tetragonal cadmium diarsenide (CdAs2) in I4122, No. 98 was studied in r2SCAN meta-GGA, where its formation energy equals -0.15 eV/atom. Experiment gives it a formation enthalpy of -23.4 kJ/mol (emf of a molten-salt cell). Within r2SCAN meta-GGA, trigonal Mg3Hg2ZnSe6 in P3m1, No. 156 is found to have a formation energy of -0.94 eV/atom. monoclinic BiSbSeTe2 in P2/m, No. 10 was studied in r2SCAN+rVV10 (remark: doubtful: it includes the strain energy of another functional's geometry), where its formation energy equals -0.27 eV/atom. cubic LaAu4Sb in F-43m, No. 216 was studied in HSE06 hybrid DFT, where its formation energy equals -0.49 eV/atom.